Calculations on K2ZrTaN6 (space group P4/mmm) (P4/mmm atomic arrangement with 67% mixed pairs) with r²SCAN yield a mean density of states in a window of roughly ±0.4 eV centred on E_F of 1.005 states/eV per atom and an energy relative to the Fm-3m ordering of 11.18 meV/atom. Calculations on Ag2HgSnSe4 (space group Pmn21) (+1% uniaxial strain along [001]) with HSE06 yield a theoretical E_g (direct) of 0.457 eV. Calculations on Nb5Si3 (space group I4/mcm) (-2.4% biaxial strain in the (110) plane) with HSE06 yield a mean density of states in a window of roughly ±0.4 eV centred on E_F of 0.322 states/eV per atom. With r²SCAN, we obtain for ScAu2Sn (space group R-3m) a mean density of states in a window of roughly ±0.4 eV centred on E_F of 0.348 states/eV per atom. With r²SCAN, we obtain for Nb5Ir (space group Cmmm) a unit-cell parameter a of 4.569 Å, a b lattice parameter of 9.812 Å, a c of 4.594 Å, a volumetric mass density of 10.59 g/cc, an average distance from each atom to its closest neighbor of 2.797 Å and a distance from niobium to the closest atom in its first coordination shell of 2.793 Å. Calculations on Au2Pb (space group Fd-3m) (-0.5% biaxial strain in the (001) plane) with PBEsol yield a mean atomic volume of 21 Å^3/atom. In the lab, unstrained Au2Pb (Fd-3m) shows a volume of 20.75 Å³/atom (diffraction). Calculations on ordered YSc0.5In0.5N2 (space group I-4m2) with r²SCAN yield a median photon energy of the optical transitions of 5.228 eV. Calculations on Sr3PbSn2O9 (space group P-3m1) (external pressure of 16 GPa) with HSE06 yield a relative volume change of -8.114 %. With PET-MAD-S 1.6 (machine-learned potential), we obtain for Rb2MgBr2Cl2 (space group I4/mmm) a lowest zone-center optical phonon frequency (negative if imaginary) of 50.29 1/cm. Calculations on Ag7Pb3 (space group C2/m) with SevenNet-0 (machine-learned potential) yield a mean atomic volume of 22 Å^3/atom. Calculations on V2FePt5 (space group P-4m2) with MACE-MPA-0 (machine-learned potential) yield a K_0 of 232 GPa. With PBEsol, we obtain for Ba2IrO4 (space group I4/mmm) (+1% (001) biaxial strain) a mean density of states in a window of roughly ±0.2 eV centred on E_F of 0.548 states/eV per atom, a strain energy per atom of 2.567 meV/atom and an avg. in-plane stress (+ = tension) of 2.869 GPa.